When Ba2BiSbO6 (C2/m) is measured, the volume is 15.54 Å³/atom (diffraction). With PBEsol, we obtain for Ba2BiSbO6 (C2/m) a V/N of 15.5 Å3/atom.